{"compound": "O3 V1 Y1", "space_group": "Pm-3m", "lab value": "O3 V1 Y1 (Pnma): volume 11.14 Å³/atom (diffraction)", "method": "DFT (r2SCAN)", "remark": "doubtful", "volume per atom [Å3/atom]": 11.2}